MgZnSe2 [P3m1]; PET-OMAD-S+D3(BJ) (machine-learned potential); stiffness matrix element C44 12.31 GPa
Na3AuCl4 [I4/mmm]; PET-OMat-S (machine-learned potential); stiffness matrix element C44 9.77 GPa; polycrystalline Poisson's ratio ν (Hill average) 0.347; isotropic aggregate VP 3.389 km/s; polycrystalline shear wave velocity 1.639 km/s; Debye temperature from elastic wave velocities 193.7 K
tetragonal ScZr3Al12 [P4mm]; MACE-MPA-0 (machine-learned potential); stiffness matrix element C44 76.34 GPa
rhombohedral Zn2SnSiO6 [R3]; rigid-ion Morse (force field); stiffness matrix element C44 88.87 GPa; polycrystalline Poisson's ratio ν (Hill average) 0.308; isotropic aggregate VP 7.411 km/s; polycrystalline shear wave velocity 3.904 km/s; Debye temperature from elastic wave velocities 605.9 K
tetragonal Sr2TiPbO6 [P4/mmm]; SevenNet-0 (machine-learned potential); stiffness matrix element C44 63.66 GPa
tetragonal La2CoGeO6 [P4/mmm]; MACE-MPA-0 (machine-learned potential); stiffness matrix element C44 52.20 GPa
LiMgPtSn [F-43m]; GGA-PBEsol; stiffness matrix element C44 76.35 GPa; polycrystalline Poisson's ratio ν (Hill average) 0.298; isotropic aggregate VP 4.275 km/s; polycrystalline shear wave velocity 2.293 km/s; Debye temperature from elastic wave velocities 299.5 K
hexagonal HfSiC2 [P6_3mc]; MACE-MPA-0 (machine-learned potential) (remark: doubtful: it relaxed to a cell whose proportions differ from the given one's by over 8%); stiffness matrix element C44 45.46 GPa
L12 Pt3Ga [Pm-3m]; GGA-PBEsol; stiffness matrix element C44 112.4 GPa; polycrystalline Poisson's ratio ν (Hill average) 0.332; isotropic aggregate VP 4.511 km/s; polycrystalline shear wave velocity 2.261 km/s; Debye temperature from elastic wave velocities 308.1 K
trigonal Ta5HfC6 [P-3m1]; PET-MAD-S 1.6 (machine-learned potential); stiffness matrix element C44 205.3 GPa
tetragonal ordered Sn0.5Si0.5O2 [I-4]; MACE-MPA-0+D3(BJ) (machine-learned potential); stiffness matrix element C44 15.98 GPa; polycrystalline Poisson's ratio ν (Hill average) 0.242; isotropic aggregate VP 3.710 km/s; polycrystalline shear wave velocity 2.165 km/s; Debye temperature from elastic wave velocities 274.0 K
NbN [I41md]; PET-OMat-S (machine-learned potential); stiffness matrix element C44 189.6 GPa; polycrystalline Poisson's ratio ν (Hill average) 0.232; isotropic aggregate VP 8.549 km/s; polycrystalline shear wave velocity 5.049 km/s; Debye temperature from elastic wave velocities 746.1 K; vs experimental value: NbN (hexagonal epsilon-NbN, P63/mmc): Poisson's ratio = 0.272 (ceramic, 300 K, ultrasonic interferometry), longitudinal speed of sound = 8.77 km/s (ceramic, 300 K, ultrasonic interferometry), transverse speed of sound = 4.91 km/s (ceramic, 300 K, ultrasonic interferometry); NbN (phase not stated): Debye temperature = 309 K
rhombohedral Fe2IrNi2 [R-3m]; MACE-MPA-0 (machine-learned potential) (remark: not the ground state); stiffness matrix element C44 64.07 GPa
cubic Na3CaLaSe4 [P-43m]; GGA-PBEsol; stiffness matrix element C44 6.48 GPa; polycrystalline Poisson's ratio ν (Hill average) 0.402; isotropic aggregate VP 3.657 km/s; polycrystalline shear wave velocity 1.482 km/s; Debye temperature from elastic wave velocities 157.2 K
RuCuTi2 [P4/mmm]; PET-OMat-S (machine-learned potential); stiffness matrix element C44 63.33 GPa; polycrystalline Poisson's ratio ν (Hill average) 0.331; isotropic aggregate VP 5.666 km/s; polycrystalline shear wave velocity 2.846 km/s; Debye temperature from elastic wave velocities 389.1 K
rhombohedral ordered CuS0.8Se0.2 [R3m]; PET-MAD-S 1.6 (machine-learned potential); stiffness matrix element C44 19.33 GPa